Computed values

## GdCo5 (P6/mmm), -1.5% uniaxial strain along [0001]
SevenNet-0 (machine-learned potential) results
strain-induced change in total energy: 1.556 meV atom⁻¹
axial stress under uniaxial loading (tensile positive): -2.355 GPa

## InAlN2 (P3m1), +1.5% uniaxial strain along [0001]
MACE-MPA-0 (machine-learned potential) results
lowest optical-branch frequency at the BZ center (negative for an imaginary mode): 138.7 cm^-1

## AlGa2In3P6 (#8), under biaxial strain of +0.75% in the (001) plane
DFT-LDA results
me*: 0.11 mₑ

## ZnHgTe2 (#12)
DFT-LDA results
remark: doubtful: it includes the strain energy of another functional's geometry
E_f: -0.12 eV atom⁻¹

## In4CsSe3 (#123)
PET-OMAD-S (machine-learned potential) results
C11: 29.92 GPa
C12: 28.34 GPa
C13: 9.04 GPa
C33: 13.39 GPa
C44: 0.55 GPa

## 2H-carborundum, initially wurtzite
DFT-LDA results
energy per atom referenced to form 1 in space group P63mc: 3.34 meV atom⁻¹

## Fe13Mn3 (P4/mmm)
GGA-PBEsol results
total magnetic moment per atom: 1.88 μB per atom

## SnZn3MgO6 (#160), +0.5% strain applied along the [1-100] axis
SevenNet-l3i5 (machine-learned potential) results
strain-induced change in total energy: 0.109 meV atom⁻¹
axial stress under uniaxial loading (tensile positive): 0.567 GPa

## W3O8 (#65), under biaxial strain of -1.5% in the (001) plane
GGA-PBE results
density of states N(E) averaged over approximately EF ± 0.4 eV: 0.306 states/eV per atom
strain-induced change in total energy: 12.30 meV atom⁻¹
mean in-plane stress σ∥ (positive = tensile): -11.41 GPa

## W4GeC3 (P-43m)
GGA-PBE results
density of states N(E) averaged over approximately EF ± 0.2 eV: 0.462 states/eV per atom

## Mo3WS7Se (#156), -3% strain applied along the [1-100] axis
PBE+D3(BJ) results
a-axis lattice constant: 3.100 Å
c lattice constant: 24.42 Å
density: 6.217 g/cm³
average nearest-neighbour interatomic distance: 2.389 Å
d_min(S–first shell): 2.372 Å
maximum distance from S to its first-shell neighbors: 2.411 Å

## Ga2PbCeO6 (#155), -2.25% strain applied along the [0001] axis
MACE-MPA-0 (machine-learned potential) results
mean atomic volume: 12.0 Å³/atom

## blue gold (In2Au)
PET-OMat-S (machine-learned potential) results
modulus of rigidity (Hill average): 23.04 GPa
Young's modulus (Voigt–Reuss–Hill average): 59.79 GPa
C11: 74.91 GPa
C12: 36.34 GPa
C44: 25.95 GPa
νH: 0.297

## ZnLu6GeC2 (#123)
GGA-PBEsol results
density of states N(E) averaged over approximately EF ± 0.2 eV: 0.404 states/eV per atom

## Cr2ZnSe4 (#227), -2.4% strain applied along the [111] axis
GGA-PBEsol results
largest local magnetic moment (spin contribution): 3.176 μB
expt.: unstrained Cr2ZnSe4 (Fd-3m): ordered moment 3.04 μB (for Cr, 1.5 K, powder neutron diffraction)

## GeSiC2 (#156)
GFN1-xTB (tight binding) results
remark: without LO-TO splitting
top zone-centre optical mode: 714 cm^-1

## SnBr4 (P21/c)
LAK results
me*: 0.67 mₑ

## Al4Te2SeS (#156), lattice fixed to that of Ga4Te2SeS
PBE+D3(BJ) results
bulk modulus B0: 33 GPa

## 2H-tungsten(IV) selenide, under biaxial strain of -1.5% in the (0001) plane
PBE0@PBE results
theoretical smallest direct gap: 3.013 eV
expt.: WSe2 (P63/mmc): smallest direct gap 1.69 eV (as the energy of the A exciton, extrapolated to 0 K, by reflectance contrast spectroscopy, on a flake 20 nm thick)

## GeSi4C4Sn (P3m1), +2% biaxial strain in the (10-10) plane
GFN1-xTB (tight binding) results
density of states N(E) averaged over approximately EF ± 0.2 eV: 0.215 states/eV per atom
strain-induced change in total energy: 10.74 meV atom⁻¹
mean in-plane stress σ∥ (positive = tensile): 5.575 GPa

## indium(II) sulfide, two-dimensional structure, both in-plane lattice constants changed by +1.5%
PET-OMat-S (machine-learned potential) results
strain-induced change in total energy: 3.386 meV atom⁻¹
mean normal membrane stress (tension positive): 1.053 N/m

## AlInO3, two-dimensional structure
GGA-PBEsol results
me*: 0.48 mₑ

## GeSiCSn (Pmm2), at 20 GPa
PBEsol+D3(BJ) results
density of states N(E) averaged over approximately EF ± 0.2 eV: 0.217 states/eV per atom
mean carrier speed at the Fermi energy: 9.233 10⁵ m/s

## CuPt-ordered GaInSb2, at 2 GPa
GGA-PBEsol results
relative change in volume ΔV/V0: -3.877 %

## Fe2Ni4GeSi (P4/mmm), +2% biaxial strain in the (001) plane
GGA-PBE results
total magnetic moment per atom: 0.74 μB per atom

## Cd2Mg2Se3Te (#8)
PET-OMat-S (machine-learned potential) results
modulus of rigidity (Hill average): 15.09 GPa
Young's modulus (Voigt–Reuss–Hill average): 40.37 GPa
νH: 0.338
longitudinal wave velocity of the polycrystalline aggregate: 3.738 km s⁻¹
aggregate shear-wave velocity VS: 1.849 km s⁻¹
Debye temperature from elastic wave velocities: 198.8 K

## In5P3As2 (#8)
r²SCAN results
mean atomic volume: 26.8 Å³/atom

## AgCu3O2 (R-3m)
AM05 results
bulk modulus B0: 93 GPa

## ZrCoCe2O6 (#225)
HSE results
largest local magnetic moment (spin contribution): 1.010 μB

## GeSi3 (#31), ε_biax = +1.5% in the (001) plane, all other strains zero
GGA-PBEsol results
remark: without LO-TO splitting
top zone-centre optical mode: 476 cm^-1
expt.: Si0.75Ge0.25 (diamond-type random alloy, Fd-3m): highest zone-centre phonon 502 cm⁻¹ (film, 300 K, Raman scattering)

## CdBeSi2P4 (#82), at 16 GPa
PET-OMat-S (machine-learned potential) results
mean atomic volume: 16.6 Å³/atom

## Li2Br3 (R-3c), at 8 GPa
GGA-PBEsol results
density of states N(E) averaged over approximately EF ± 0.2 eV: 0.860 states/eV per atom